Computed values

[DFT-PBEsol] tetragonal CeFeGe3 (#107), +1% axial strain in the [001] direction (remark: doubtful: the average over energy may be far from the value at the Fermi level itself, and can even change the other way): average DOS within approximately ±0.2 eV of the Fermi level = 1.087 states/eV per atom
[SOGGA] hexagonal RbScS2 (#194): calculated minimum direct band gap = 2.508 eV
[SCAN] orthorhombic V3Ag (#65): V/N = 14 A^3/atom
[DFT (r2SCAN)] monoclinic Ba2Al2O5 (#12): heat of formation = -3.1 eV atom⁻¹
[DFT (r2SCAN)] orthorhombic CaAg (#63): average DOS within approximately ±0.2 eV of the Fermi level = 0.558 states/eV per atom, avg. Fermi velocity vF = 5.508 10⁵ m/s, Drude ħω_p (rms average over x, y and z) = 5.056 eV, orientation-averaged ρλ product = 13.45 10⁻¹⁶ Ω m²
[vdW-DF] ZrO2 (P42/nmc), -2% biaxial strain in the (100) plane: calculated electronic band gap = 3.9 eV [lab value: unstrained ZrO2 (tetragonal, P42/nmc): band gap 5.8 eV]
[DFT (r2SCAN)] tetragonal InB3N2Sb2 (#115): heat of formation = 0.5 eV atom⁻¹
[PET-OMat-S (machine-learned potential)] Ga3PAsSb (Cm): wavenumber of the lowest-lying optical phonon at the Brillouin zone centre (negative if imaginary) = 64.93 cm^-1, lattice thermal conductivity at 300 K, averaged over x, y and z = 17.77 W/mK, average lattice thermal conductivity of the isotopically pure crystal at 300 K = 18.14 W/mK
[vdW-DF-cx] hexagonal La2InCuSi2 (#187): V/N = 23 A^3/atom
[MACE-MPA-0 (machine-learned potential)] LaHgS2 (Pmma) (remark: without LO-TO splitting): highest-frequency Γ mode without LO–TO splitting = 294 cm^-1
[DFT-PBEsol] tetragonal ScHf2Cu3 (#123), in the ScHf2Rh3 lattice: average DOS within approximately ±0.2 eV of the Fermi level = 1.145 states/eV per atom, Drude ħω_p (rms average over x, y and z) = 4.344 eV, in-plane Drude plasma frequency = 4.462 eV, intraband plasma frequency ωp (E ∥ c) = 4.099 eV, orientation-averaged ρλ product = 9.246 10⁻¹⁶ Ω m², resistivity–mean free path product in the basal plane = 8.274 10⁻¹⁶ Ω m²
[TPSS] tetragonal Mg5Ni (#123) (remark: doubtful: it includes the strain energy of another functional's geometry): heat of formation = 0.0 eV atom⁻¹
[r2SCAN+D3(BJ)-ATM] tetragonal ordered Mg0.5Cd0.5Te (#122): V/N = 34 A^3/atom
[DFT-PBEsol] hexagonal RbGaPH (#186), in the RbAlPH lattice: low-frequency dielectric constant = 10
[DFT-PBEsol] cubic Nb6WAl (#200) (remark: without LO-TO splitting): highest-frequency Γ mode without LO–TO splitting = 302 cm^-1
[DFT-PBEsol] In2GaBi3 (I-4m2) (remark: without LO-TO splitting): highest-frequency Γ mode without LO–TO splitting = 173 cm^-1
[B3LYP] tetragonal CsAgMgTe2 (#119): calculated minimum direct band gap = 2.918 eV
[DFT-PBEsol] gamma-silicon nitride (#227), under biaxial strain of +1% in the (111) plane (remark: without LO-TO splitting): highest-frequency Γ mode without LO–TO splitting = 931 cm^-1 [lab value: unstrained Si3N4 (P63/m): highest zone-centre phonon 1047 cm⁻¹ (Raman)]
[DFT (r2SCAN)] rhombohedral ordered In0.4Al0.6N (#166), -1% axial strain in the [11-20] direction: V/N = 10 A^3/atom
[mBEEF] cubic K2NaAs (#216): heat of formation = -0.4 eV atom⁻¹
[DFT (r2SCAN)] L12 TiCo3 (Pm-3m), +2.4% biaxial strain in the (110) plane, other dimensions held (remark: doubtful; without LO-TO splitting): highest-frequency Γ mode without LO–TO splitting = 279 cm^-1
[DFT (r2SCAN)] orthorhombic Sc2InN3 (#71): wavenumber of the lowest-lying optical phonon at the Brillouin zone centre (negative if imaginary) = 141.7 cm^-1, lattice thermal conductivity at 300 K, averaged over x, y and z = 15.23 W/mK, average lattice thermal conductivity of the isotopically pure crystal at 300 K = 15.24 W/mK
[r2SCAN+SOC] tetragonal TiMoZn4 (#123): V/N = 14 A^3/atom
[MS2] RhCu (R-3m), on the lattice of PtCu: magnetic moment = 0.2 μB/atom